Fr4KP4 in Cm, monoclinic; HSE06; calculated band gap 0.55 eV
(NH4)2PO3F in Pna21, orthorhombic; r2SCAN+rVV10; calculated band gap 5.34 eV
HfCrSi2 in Pbam, orthorhombic; r2SCAN; calculated band gap 0.00 eV
RbLaMgSe3 in Cmcm, orthorhombic; HSE06; calculated band gap 3.36 eV
Rb3P in P63/mmc; HSE06; calculated band gap 0.49 eV
Mg2PdSn in Pmmn, orthorhombic; HSE06; calculated band gap 0.00 eV
Cd2ZnTe3 in Cc, monoclinic; HSE06; calculated band gap 1.76 eV
RbBr2F11 in I4/mcm, tetragonal; HSE06; calculated band gap 4.46 eV
Ca3TeO6 (calcium orthotellurate) in R-3, rhombohedral; r2SCAN; calculated band gap 3.83 eV
NaMg4(AsO4)3 in I-42d; HSE06; calculated band gap 5.61 eV
WMo2Te6 in P3m1, trigonal; HSE06; calculated band gap 1.22 eV
NaGaWO5 in C2/c, monoclinic; HSE06; calculated band gap 3.89 eV
rocksalt potassium iodide; GW (G₀W₀@r2SCAN); calculated band gap 6.57 eV [experiment: band gap = 6.2 eV (rocksalt)]
C12H8Cl2FeN4 in P21/c, monoclinic; HSE06; calculated band gap 2.30 eV
CrCoGe in P63/mmc; r2SCAN; calculated band gap 0.00 eV
C14H16 in P-1, triclinic; HSE06; calculated band gap 5.38 eV
HfAgAu6 in C2/m, monoclinic; r2SCAN; calculated band gap 0.00 eV
Sr2YPaAs4 in P2/m, monoclinic; HSE06; calculated band gap 0.74 eV
HfNb2Si2 in P4/mbm; r2SCAN; calculated band gap 0.00 eV
AgBS2 in P21; HSE06; calculated band gap 2.60 eV
Sr2InGeTe5 in Cmc21, orthorhombic; r2SCAN+rVV10; calculated band gap 0.00 eV
BaPtS6 in P-1, triclinic; HSE06; calculated band gap 2.31 eV
Li6UO6 in R-3m; HSE06; calculated band gap 4.06 eV
Na2Ba6Ru2V2O17 in P63/mmc, hexagonal; r2SCAN; calculated band gap 1.57 eV